Calculations on tetragonal Pb2YFe3O8 [No. 123] with PBEsol+DMFT yield a largest lasting moment of a d shell in the paramagnet of 4.654 μB and a largest instantaneous moment of a d shell of 4.686 μB. Calculations on cubic YScZnIn [No. 216] with r2SCAN meta-GGA yield a lattice constant a of 7.124 Å, a density of 5.770 g/cm³ and a mean distance to the nearest neighbour of 3.085 Å. Calculations on tetragonal MgTl2CdF6 [No. 123] with GAM yield a bulk modulus of 59 GPa. Calculations on triclinic LaY5Sc2O12 [No. 1] (under an applied pressure of 6 GPa) with r2SCAN meta-GGA yield a volume of 14.0 Å³ per atom. With SevenNet-l3i5 (machine-learned potential), we obtain for anti-CdI2-type tantalum hemicarbide (remark: without LO-TO splitting) a highest zone-center phonon frequency of 686 cm⁻¹. With r²SCAN-L, we obtain for AuGeSb [F-43m] a volume of 24.0 Å³ per atom. Calculations on monoclinic Cd5ZnS3Te3 [No. 8] with AM05+U yield a hole mass (harmonic mean over directions) of 0.225 m_e. Calculations on Sr4Zr3O10 [I4/mmm] with rigid-ion Morse (force field) yield a volume of 15.0 Å³ per atom. Calculations on Ni2Cu7Sn3 [Imm2] with DFT (PBEsol) yield a calculated band gap of 0.00 eV. Calculations on N [R-3c] with rev-vdW-DF2 yield a calculated smallest direct gap of 7.194 eV. In the lab, N2 (Pa-3) shows an optical gap of 8.5 eV (film, 6 K, VUV absorption). Calculations on cubic TaRhCu4 [No. 216] with HSE06 hybrid DFT yield a calculated band gap of 0.00 eV. With DFT (PBEsol), we obtain for tetragonal Pb4HgS4Te [No. 87] a density of states within about 0.2 eV of the Fermi level of 0.225 states/eV per atom. Calculations on monoclinic FePt2Ni6 [No. 12] with DFT (PBEsol) yield a formation energy of -0.06 eV per atom. With MS-PBEl, we obtain for orthorhombic LaRuIrAsP [No. 21] a formation energy of -0.89 eV per atom. Calculations on hexagonal Lu6NiIn2 [No. 189] with PET-OMat-S (machine-learned potential) yield a volume of 25.5 Å³ per atom. With r2SCAN meta-GGA, we obtain for monoclinic MoTa2Nb4 [No. 12] (under an applied pressure of 9 GPa) a longest distance from Ta to its first shell of neighbours of 3.303 Å and a change in volume of -4.190 %. Calculations on tetragonal PtPdAuGa [No. 99] with DFT (PBEsol) yield a volume of 15.1 Å³ per atom. With BEEF-vdW, we obtain for tetragonal BaFeCoP2 [No. 119] a density of states within about 0.4 eV of the Fermi level of 0.559 states/eV per atom. Calculations on triclinic CuAgCdGeSe2Te2 [No. 1] (ε_[010] = +2%, uniaxial) with DFT (PBEsol) yield a volume of 26.8 Å³ per atom. With MACE-MPA-0 (machine-learned potential), we obtain for LiBeP [P63/mmc] a formation energy of -0.54 eV per atom. With HSE06 hybrid DFT, we obtain for orthorhombic Cu2Al4AsPSe4 [No. 21] a calculated smallest direct gap of 1.946 eV. With PET-MAD-S 1.6+D3(BJ) (machine-learned potential), we obtain for rhombohedral Li3AuCl4 [No. 160] a lowest optical phonon at the zone centre (negative if imaginary) of -85.29 cm⁻¹. With DFT (PBEsol), we obtain for trigonal AlMoN2 [No. 164] a volume of 9.1 Å³ per atom. Calculations on orthorhombic KNa2P [No. 59] with DFT (PBEsol) (remark: without LO-TO splitting) yield a highest zone-center phonon frequency of 230 cm⁻¹. Calculations on PbZn3SSe3 [P3m1] with PET-OMAD-S (machine-learned potential) yield a volume of 24.5 Å³ per atom. With r2SCAN meta-GGA, we obtain for rhombohedral Hg4SnS5 [No. 166] a formation energy of -0.15 eV per atom. Calculations on Cd2Hg4S3Se3 [Cm] (-2.4% biaxial strain in the (100) plane) with DFT (PBEsol) yield a calculated band gap of 0.00 eV. With r2SCAN meta-GGA, we obtain for tetragonal CdHgOTe [No. 81] ((001) biaxial strain, ε = -0.75%) a lattice constant a of 5.798 Å, a lattice constant c of 11.66 Å, a density of 7.735 g/cm³, a mean distance to the nearest neighbour of 2.391 Å, a shortest distance from Cd to its first shell of neighbours of 2.203 Å and a longest distance from Cd to its first shell of neighbours of 2.228 Å. Calculations on rhombohedral Au2Pb5 [No. 166] (under an applied pressure of 1 GPa) with EAM (force field) yield a volume of 29.4 Å³ per atom. Calculations on tetragonal LaTa2Ge2 [No. 139] (+1.5% biaxial strain parallel to (100), zero out-of-plane strain) with r2SCAN meta-GGA yield a mean distance to the nearest neighbour of 2.809 Å, a shortest distance from La to its first shell of neighbours of 3.230 Å and a longest distance from La to its first shell of neighbours of 3.230 Å. With DFT (PBEsol), we obtain for tetragonal Ti6ZnSn [No. 123] (ε_[001] = -1%, uniaxial) a volume of 16.4 Å³ per atom. Calculations on tetragonal Y2CoNi3Si4 [No. 115] ((100) biaxial strain, ε = +1%) with DFT (PBEsol) yield a density of states within about 0.2 eV of the Fermi level of 0.528 states/eV per atom, a spin polarisation near the Fermi level of 4.75 %, a largest spin moment on one atom of 0.414 μB, an energy relative to the unstrained cell of 2.614 meV/atom and a mean in-plane stress, positive in tension of 2.934 GPa.